First-principles data

crystal, symmetry, system, method, remark, result, experimental value
Ga2SnGeS6, Fdd2, -, rVV10, -, atomic volume 24.4 Å³ per atom, "volume = 23.79 Å³/atom (298 K, diffraction)"
Zr2Ga, I4/mcm, -, revPBE, -, magnetic moment per atom 0.00 μ_B/atom, -
livingstonite HgSb4S8, -, r2SCAN+rVV10 optimized structure, "G0W0 and the Wannier-Mott model, for the lowest exciton, which may be dark or indirect", "estimated for the indirect exciton, with the direct one at 1.89 eV, and with the binding by the Wannier–Mott model", calculated opt. band gap 1.73 eV, "band gap = 1.6 eV (295 K, p-type)"
B2 YRh, Pm-3m, -, vdW-DF-cx, -, atomic volume 19.3 Å³ per atom, volume = 19.77 Å³/atom (diffraction)
orthorhombic gadolinium scandium oxide, -, at the r²SCAN equilibrium geometry, CAM-B3LYP, -, "calculated smallest direct band-gap energy Eg,dir 9.41 eV", -
Ba2HgS5, Pnma, -, AM05, -, atomic volume 27.4 Å³ per atom, "volume = 27.67 Å³/atom (293 K, diffraction)"
HoMnO3, P63cm, -, PBE0, -, second-order elastic constant C33 347 GPa; second-order elastic constant C44 108 GPa; second-order elastic constant C66 62.6 GPa, -
HfAu2, I4/mmm, -, HSEsol, -, unit cell dimension a 3.521 Å; lattice constant c 8.659 Å, a = 3.52 Å (MoSi2 type)
iridium disulphide, Pnma, -, r2SCAN+D3, -, unit cell dimension a 19.835 Å; length of lattice vector b 3.567 Å; lattice constant c 5.626 Å, "a = 19.791, b = 3.567, c = 5.624 Å (diffraction, on the paper's own axes)"
rhombohedral gallium(III) fluoride, -, -, LDA, -, atomic volume 10.9 Å³ per atom, "volume = 11.77 Å³/atom (293 K, diffraction)"
cesium vanadium trioxide, Pbcm, -, PBE+D3, -, "calculated smallest direct band-gap energy Eg,dir 3.11 eV", -
AlB2-type titanium diboride, -, -, HSEsol, -, second-order elastic constant C33 510 GPa; second-order elastic constant C44 292 GPa; second-order elastic constant C66 326 GPa, "C33 = 440 GPa (single crystal), C44 = 263.2 GPa (single crystal, 300 K, rectangular parallelepiped resonance), C66 = 302.7 GPa (resonant ultrasound spectroscopy)"
Pb2NbO2(SeO3)2Cl, P21, -, revTPSS, -, atomic volume 16.9 Å³ per atom, "volume = 16.40 Å³/atom (293 K, diffraction)"
CsInTe2, C2/c, -, AM05, -, formation enthalpy -0.72 eV per atom, -
monoclinic gallium sesquioxide, -, -, HSE06, -, unit cell dimension a 12.294 Å; length of lattice vector b 3.047 Å; lattice constant c 5.814 Å; β 103.78 °, "a = 4.982, c = 13.433 Å (298 K, on the paper's own axes)"
CeSn3, Pm-3m, -, r2SCAN, -, atomic volume 26.4 Å³ per atom, volume = 26.14 Å³/atom (diffraction)
cooperite (platinous sulfide), -, -, "PET-OMATPES (a learned potential that was trained on r2SCAN), at its own relaxed structure and not DFT's", -, atomic volume 18.7 Å³ per atom, volume = 18.36 Å³/atom (diffraction)
CsNbB2O6, Pmn21, -, BEEF-vdW, -, unit cell dimension a 7.631 Å; length of lattice vector b 4.131 Å; lattice constant c 9.857 Å, "a = 7.527, b = 3.988, c = 9.717 Å (diffraction, on the paper's own axes)"
francisite (BiCu3O2(SeO3)2Cl), -, -, PBEsol, -, formation enthalpy -0.83 eV per atom, -
löllingite-type ruthenium diarsenide, -, -, r2SCAN+D3, -, formation enthalpy -0.48 eV per atom, -
Co3O4, Fd-3m, -, optB86b-vdW, -, second-order elastic constant C33 310 GPa; second-order elastic constant C44 89.4 GPa; second-order elastic constant C66 89.4 GPa, -
L12 NbRh3, -, -, r2SCAN+D3, -, second-order elastic constant C33 448 GPa; second-order elastic constant C44 203 GPa; second-order elastic constant C66 203 GPa, -
beryllium telluride, F-43m, -, optB86b-vdW, -, B0 58 GPa, "bulk modulus = 66.8 GPa (zinc blende (B3), powder, 300 K)"
RbCuZrS3, Cmcm, -, B3LYP, -, calculated VBM–CBM gap 1.98 eV, band gap = 1.44 eV (diffuse reflectance)
rutile NiF2, P42/mnm, -, RPBE, -, B0 90 GPa, bulk modulus = 119 GPa
cubic gallium monophosphide, -, -, vdW-DF2, -, aggregate shear modulus 46.1 GPa; isotropic Young's modulus 111 GPa; effective isotropic Poisson ratio 0.200; second-order elastic constant C11 106 GPa; second-order elastic constant C12 39.1 GPa; second-order elastic constant C13 39.1 GPa, "shear modulus = 56.5 GPa, Young's modulus = 142 GPa, Poisson's ratio = 0.307 (zincblende), C11 = 140.5 GPa (298 K), C12 = 62.03 GPa (zinc blende, 300 K)"
ZrIrSn, P-62c, -, optB86b-vdW, -, atomic volume 19.1 Å³ per atom, ZrIrSn (P-62m): volume = 18.88 Å³/atom (diffraction)
Ni2TiSn, Fm-3m, -, BLYP, -, formation enthalpy -0.30 eV per atom, "formation enthalpy = -187 kJ/mol (298 K, direct reaction calorimetry)"
tetragonal ferrous telluride, -, -, revTPSS, -, magnetic moment per atom 0.99 μ_B/atom, -
MgTe2O5, Pbcn, -, HSE06+D3, -, static dielectric constant 14.4, "static permittivity = 10.5 (ceramic, at 5.3 GHz)"
half-Heusler TiCoSb, F-43m, -, vdW-DF-cx, -, magnetic moment per atom 0.00 μ_B/atom, -
molybdenum oxide dichloride, C2/m, -, PBE+U, -, spin moment of molybdenum 1.16 μ_B, -